Computed values

According to BLYP, TiC (#194) (at a pressure of 6 GPa) has a V/N of 10.8 Å³/atom. Measurements on TiC (Fm-3m) at ambient pressure find a volume of 10.13 Å³/atom (diffraction).